At the r2SCAN+U level, FO3Ti2 (Pnnm, no. 58) shows a cell volume per atom of 10.6 A^3/atom.

At the r2SCAN level, EuGaTeO6 (P312) shows a cell volume per atom of 12.7 A^3/atom.

According to r2SCAN, RhIrPt2 (P4/nmm) has a cell volume per atom of 14.6 A^3/atom.

At the r2SCAN level, Ag10SrZn2 (Fmmm, no. 69) shows a cell volume per atom of 18.6 A^3/atom.

According to r2SCAN+rVV10, BrCl2GaPb (P21/m, no. 11) has a cell volume per atom of 32.5 A^3/atom.

According to r2SCAN, NiPtP (P21/m) has a cell volume per atom of 13.1 A^3/atom.

According to r2SCAN+rVV10, Al2Po3 (Imm2, no. 44) has a cell volume per atom of 34.6 A^3/atom.

According to r2SCAN+rVV10, Br7CsIn2Sn2 (Imm2, no. 44) has a cell volume per atom of 36.9 A^3/atom.

At the r2SCAN+rVV10 level, Sr2(C2HO4)2(C2O4)·2H2O (P21/c) shows a cell volume per atom of 10.7 A^3/atom. Experimentally, it has a volume of 10.95 Å³/atom (diffraction).

According to r2SCAN, AlAu6Sr (R-3m, no. 166) has a cell volume per atom of 21.9 A^3/atom.

At the r2SCAN+U+rVV10 level, Br4FeMg (C2/m, no. 12) shows a cell volume per atom of 26.0 A^3/atom.

According to r2SCAN+rVV10, CaRb2Sb2Yb (P-4m2, no. 115) has a cell volume per atom of 39.9 A^3/atom.

At the r2SCAN level, Fe4NbPt5 (P4/mmm, no. 123) shows a cell volume per atom of 14.4 A^3/atom.

At the r2SCAN+rVV10 level, Cl6CsNaPa (P-31c, no. 163) shows a cell volume per atom of 36.1 A^3/atom.

At the r2SCAN level, IrPtZr4 (P4/mcc, no. 124) shows a cell volume per atom of 20.2 A^3/atom.

According to r2SCAN, Mn3Pt (P63/mmc, no. 194) has a cell volume per atom of 14.6 A^3/atom. Measurements on Mn3Pt (Pm-3m) find a volume of 14.08 Å³/atom (diffraction).

At the r2SCAN+rVV10 level, C9H10O2 (P21, no. 4) shows a cell volume per atom of 8.8 A^3/atom. As measured, it has a volume of 9.37 Å³/atom (173 K, diffraction).

According to r2SCAN, Pr3Al4AmO12 (C2) has a cell volume per atom of 10.7 A^3/atom.

According to r2SCAN, C2SnZr4 (Cmcm, no. 63) has a cell volume per atom of 17.4 A^3/atom.

According to r2SCAN+U, Li3MnAl2O6 (P-1) has a cell volume per atom of 9.6 A^3/atom.

According to r2SCAN+rVV10, K3PrSe6Tm2 (C2/m, no. 12) has a cell volume per atom of 28.8 A^3/atom.

At the r2SCAN level, MgNSc3 (Pm, no. 6) shows a cell volume per atom of 19.1 A^3/atom.

According to r2SCAN, Ba2PdGe6 (P-3m1) has a cell volume per atom of 24.3 A^3/atom.

According to r2SCAN, ScNiAlN (P4/nmm) has a cell volume per atom of 12.8 A^3/atom.